Calculated properties

Calculations on HfZrS₂Se₂ (Pm, #6) (under uniaxial strain of +1.6% in the [010] direction) with GW (G0W0@PBE) yield a computed band gap of 1.09 eV.

Measurements on unstrained Sb2Se3 (orthorhombic, Pnma) find a band gap of 1.2 eV. Calculations on orthorhombic Sb₂Se₃ ((100)-plane biaxial strain: -2.25%) with rev-vdW-DF2 yield a computed band gap of 0.55 eV.

With SCAN, we obtain for CSi₂O₆ (C222, #21) an electron effective mass of 0.54 m_e.

With PET-OMAD-S (machine-learned potential), we obtain for Mg₂HgSe₂S (Cmc2₁, #36) a volume of 25.7 Å³/atom.

With r2SCAN+D3(BJ), we obtain for Nb₂SSe₂Te (P3m1, #156) (P3m1 configuration, 27% heteroatomic pairs) a density of states within about 0.4 eV of the Fermi level of 0.712 states/eV per atom and an energy relative to the P3m1 order with 8% unlike pairs of -4.317 meV/atom.

Calculations on NdS (Fm-3m, #225) (under uniaxial strain of -1.2% in the [001] direction) with PBEsol yield a magnetic moment of 1.87 μB/atom.

Calculations on Hf₂TaNi₂Si₃ (Cm, #8) with SevenNet-0 (machine-learned potential) yield a volume of 14.8 Å³/atom.

With PBEsol, we obtain for Pb₂TiSnO₆ (P4/mmm, #123) a formation energy of -1.88 eV/atom.

Calculations on Pt10AuAlP2 (Pmmm) with PBE (remark: doubtful) yield a density of states within about 0.4 eV of the Fermi level of 0.464 states/eV per atom.

With PET-OMat-S (machine-learned potential), we obtain for GaAl₄BN₆ (P3m1, #156) a volume of 10.1 Å³/atom.

When WS2 (R3m) is measured, the volume is 17.74 Å³/atom (diffraction). Calculations on WS2 (P42/mnm) with r2SCAN yield a volume of 18.4 Å³/atom.

Calculations on WSn₃Te₈ (P-6m2, #187) with optB88-vdW (remark: without LO-TO splitting) yield a highest zone-center phonon of 174 cm-1.

Calculations on Ge2InSbTe5 (Cm) (+4.5% biaxial strain in the (100) plane) with TASK yield a hole mass (harmonic mean over directions) of 0.421 m_e.

Calculations on orthorhombic PtSi ((001) biaxial strain, ε∥ = +2%, ε⊥ = 0) with PBEsol yield a lowest optical phonon at the zone centre (negative if imaginary) of -29.93 cm⁻¹.

With HSE06, we obtain for a sheet of CrCl3 (-1.5% biaxial strain in its plane) a largest spin moment on one atom of 2.737 μB.

Calculations on Cd₂GaTaBi₄ (Pmm2, #25) with LDA yield a formation energy of 0.47 eV/atom.

With PBEsol, we obtain for HfZrTi₂N₄ (Cm, #8) (under uniaxial strain of +3% in the [010] direction) a density of states within about 0.2 eV of the Fermi level of 0.406 states/eV per atom, an energy relative to the unstrained cell of 11.42 meV/atom and a uniaxial stress, positive in tension of 11.60 GPa.

With MACE-MPA-0 (machine-learned potential), we obtain for TaCr₂CN₂ (Amm2, #38) (remark: without LO-TO splitting) a highest zone-center phonon of 498 cm-1.

Calculations on SrPbZrSnO₆ (I-4, #82) with WC yield an electron effective mass of 0.42 m_e.

Calculations on Ge₁₁Sn (P3m1, #156) with GFN1-xTB (tight binding) yield a shear modulus (Hill average) of 25.99 GPa, a Young's modulus (Hill average) of 69.11 GPa, an elastic constant C11 of 101.0 GPa, an elastic constant C12 of 56.99 GPa, an elastic constant C13 of 42.51 GPa and an elastic constant C33 of 122.1 GPa.

Calculations on ScPO₄ (I-4, #82) with PBE yield a mean electronic relative permittivity of 2.286, a long-wavelength refractive index (mean over directions) of 1.512, a birefringence (extraordinary less ordinary index) of 0.000 and a lowest optical phonon at the zone centre (negative if imaginary) of 13.96 cm⁻¹.

Calculations on Hf₃Zr₃N₄ (Cm, #8) with PET-OMat-S (machine-learned potential) yield a lowest optical phonon at the zone centre (negative if imaginary) of 97.10 cm⁻¹.

Calculations on SnGe₂TiO₈ (Cmm2, #35) with PBEsol yield a hole mass (harmonic mean over directions) of 1.500 m_e.

Experimentally, CsCdN3O6 (R3) has a = 7.731, c = 9.417 Å (diffraction). Calculations on CsCdN₃O₆ (R3, #146) with PBEsol yield a lattice constant a of 7.714 Å, a lattice constant c of 9.368 Å, a density of 3.956 g/cm³ and a mean distance to the nearest neighbour of 1.532 Å.

Calculations on SnWO₅ (Pm, #6) ((010)-plane biaxial strain: +0.75%) with PBE (remark: doubtful) yield a hole mass (harmonic mean over directions) of 2.137 m_e.

When unstrained TiO2 (P42/mnm) is measured, the volume is 10.41 Å³/atom (diffraction). Calculations on TiO2 (P3221) (+1.6% biaxial strain in the (0001) plane) with r2SCAN yield a volume of 19.9 Å³/atom.

Calculations on cubic perovskite MgSnO₃ with GLLB-SC yield an electron effective mass of 0.29 m_e.

Calculations on MgW (Cmmm) (+1.5% biaxial strain in the (001) plane) with PET-OMAD-S (machine-learned potential) yield a lowest optical phonon at the zone centre (negative if imaginary) of 99.66 cm⁻¹.

Calculations on AlBN₂ (P3m1, #156) (at 4 gigapascals) with rev-vdW-DF2 yield a computed smallest direct gap of 1.220 eV.

With MACE-MPA-0 (machine-learned potential), we obtain for GaAlP2 (P-4m2) a volume of 20.8 Å³/atom.

With PBEsol, we obtain for CaPbZrTiO₆ (Pm, #6) a lattice constant a of 4.305 Å, a lattice constant b of 3.929 Å, a lattice constant c of 7.871 Å, a density of 6.017 g/cm³ and a mean distance to the nearest neighbour of 2.012 Å.

With PBE+D3(BJ), we obtain for Sn₃GeSe₈ (P2/m, #10) (remark: doubtful: the gap is so narrow that the bands may be crossed or inverted) a computed smallest direct gap of 0.388 eV.